First-principles data

According to HSE06, KOH·3H2O (Amm2) has a calculated band gap of 6.04 eV.
At the HSE06+D3 level, AuCKO3 (Cmmm) shows a calculated band gap of 1.69 eV.
At the HSE06 level, AlBO6S (P1) shows a calculated band gap of 7.48 eV.
According to HSE06, Li2BaTiO4 (Ama2) has a calculated band gap of 6.11 eV.
At the r²SCAN+U+rVV10 level, Cl8FeOs (C2/c) shows a calculated band gap of 1.01 eV.
At the r2SCAN level, BiInLu2Ni4 (P4/mmm) shows a calculated band gap of 0.00 eV.
At the r2SCAN level, B2C2Li3Mg (P3m1) shows a calculated band gap of 0.00 eV.
At the DD-r²SCANH with spin-orbit coupling level, AgIO3 (P212121) shows a calculated band gap of 4.88 eV. Measurements on AgIO3 (Pca21) find a band gap of 3.4 eV (approximate value).
At the HSE06 level, Cs3LiPb4 (Cmcm) shows a calculated band gap of 0.43 eV.
According to HSE06 with spin-orbit coupling, RbKAu2Te2 (P-3m1) has a calculated band gap of 0.00 eV.
At the HSE06 level, CaLiN (Pnma) shows a calculated band gap of 2.40 eV.
According to HSE06, SrIBr (Pnma) has a calculated band gap of 4.56 eV. In the lab, it shows an optical gap of 5.7 eV (78 K).
At the r2SCAN level, Au2C4N4Pb (P4/mmm) shows a calculated band gap of 0.33 eV.
According to HSE06, BaAg2ZrS4 (I222) has a calculated band gap of 1.74 eV.
According to HSE06, Br6Cs3In (P2_1/c) has a calculated band gap of 4.11 eV.
According to HSE06, F6MgPb2 (Aea2) has a calculated band gap of 6.11 eV.
According to r2SCAN, AsCoFe (Pnma) has a calculated band gap of 0.00 eV.
At the HSE06 level, NbO6Tl2V (Imm2) shows a calculated band gap of 0.88 eV.
According to r²SCAN+rVV10, AsMnTe3 (R-3) has a calculated band gap of 0.23 eV.
According to r²SCAN0, BeLiO4P (R3) has a calculated band gap of 9.52 eV.
According to HSE06, Ca2K2OTe2 (I4/mmm) has a calculated band gap of 3.88 eV.
According to r²SCAN+U, CaFe2Na2O5 (P-1) has a calculated band gap of 2.06 eV.
According to GW (G0W0@r²SCAN), BaSr2Cl6 (Immm) (start: r²SCAN) has a calculated band gap of 8.13 eV.
According to HSE06, LiCuS (Pnma) has a calculated band gap of 1.89 eV. Experimentally, LiCuS (phase not stated) has an optical gap of 2.5 eV (assuming forbidden direct transition, sputtered film, optical transmission and reflection).